First-principles data

HfN6Ti3Zr2 in P1, #1 was studied in r2SCAN, where its lattice constant a equals 3.119 Å, its lattice constant b equals 6.239 Å and its lattice constant c equals 6.994 Å.
Co6Fe6NiPt in P4mm, #99 was studied in PBE, where its lattice constant a equals 2.853 Å and its lattice constant c equals 20.29 Å.
Experimentally, CaFBr (P4/nmm) has a = 3.883, c = 8.05 Å. Within PBEsol, PbFCl-type CaFBr in P4/nmm is found to have a lattice constant a of 3.828 Å and a lattice constant c of 8.155 Å.
Zn3SO2 in Cmc21 was studied in PBE, where its lattice constant a equals 10.44 Å, its lattice constant b equals 5.970 Å, its lattice constant c equals 5.619 Å, its density equals 4.936 g/cm³, its mean distance to the nearest neighbour equals 2.071 Å and its mean distance from S to its 4 nearest neighbours equals 2.344 Å.
A slab cut parallel to the (0001) plane of Al (about 12 Å thick) was studied in PBE, where its lattice constant a equals 2.840 Å, its mean distance to the nearest neighbour equals 2.840 Å and its height between the outermost atoms equals 9.482 Å.
Measurements on MnAl12 (Im-3) find a = 7.5 Å (1/0 cubic approximant). MnAl12 in Im-3 was studied in r2SCAN, where its lattice constant a equals 7.408 Å, its density equals 3.094 g/cm³, its mean distance to the nearest neighbour equals 2.640 Å and its shortest distance between two atoms equals 2.640 Å.
ordered In0.75Ga0.25Se in I-42m, #121 was studied in r2SCAN, where its lattice constant a equals 8.131 Å, its lattice constant c equals 6.591 Å, its density equals 5.564 g/cm³, its mean distance to the nearest neighbour equals 2.676 Å and its mean distance from In to its 4 nearest neighbours equals 3.099 Å.
Within LDA, Cu_Mg (site 1 of 3) in ordered Mg0.5Zn0.5O in P3m1, #156 (1 in 9) is found to have a lattice constant a of 3.223 Å, a lattice constant c of 15.27 Å, a mean distance from the doped site to its 4 nearest neighbours of 1.953 Å and a change in volume per atom of -0.193 %.
Br_S in 1T-S2Sn (under +1.6% of biaxial strain in the (0001) plane, 1 in 18) was studied in PBE+D3(BJ), where its lattice constant a equals 3.728 Å, its lattice constant c equals 5.846 Å, its mean distance from the doped site to its 3 nearest neighbours equals 2.877 Å and its change in volume per atom equals 2.277 %.
ordered ZnSe0.5Te0.5 in P3m1, #156 was studied in PBEsol, where its lattice constant a equals 4.132 Å, its lattice constant c equals 6.793 Å, its density equals 5.577 g/cm³, its mean distance to the nearest neighbour equals 2.488 Å and its shortest distance between two atoms equals 2.438 Å.
Bi_Ta in C3Nb2Ta in P2/m, #10 (1 in 4) was studied in PBEsol, where its lattice constant a equals 5.530 Å, its lattice constant b equals 3.195 Å, its lattice constant c equals 7.750 Å, its mean distance from the doped site to its 6 nearest neighbours equals 2.349 Å and its change in volume per atom equals 3.824 %.
Within PBEsol, Ag_Au in AlAuGa in I-4m2, #119 (under +4.5% of biaxial strain in the (001) plane, 12.5% Ag) is found to have a lattice constant a of 4.450 Å, a lattice constant c of 5.691 Å, a mean distance from the doped site to its 8 nearest neighbours of 2.652 Å and a change in volume per atom of 0.244 %.
Al2GaP3 in Imm2, #44 was studied in PBEsol, where its lattice constant a equals 3.861 Å, its lattice constant b equals 11.58 Å, its lattice constant c equals 5.456 Å, its density equals 2.949 g/cm³, its mean distance to the nearest neighbour equals 2.362 Å and its shortest distance between two atoms equals 2.361 Å.
Within PBE, Al substituting for Si (next to 4 Si and 4 Ti) in Ti3WSi8 in Pm (1 in 32) is found to have a lattice constant a of 3.552 Å, a lattice constant b of 7.159 Å, a lattice constant c of 6.992 Å, a mean distance from the doped site to its 8 nearest neighbours of 2.627 Å and a change in volume per atom of 0.219 %.
Within PBE, ordered Ga0.5Al0.5Sb in R3m, #160 is found to have a lattice constant a of 4.425 Å, a lattice constant c of 21.39 Å, a density of 4.671 g/cm³, a mean distance to the nearest neighbour of 2.692 Å and a mean distance from Sb to its 4 nearest neighbours of 2.698 Å.
InO4ScZn in R3m, #160 was studied in PBEsol, where its lattice constant a equals 3.401 Å, its lattice constant c equals 26.43 Å, its density equals 5.443 g/cm³, its mean distance to the nearest neighbour equals 2.029 Å and its shortest distance between two atoms equals 1.963 Å.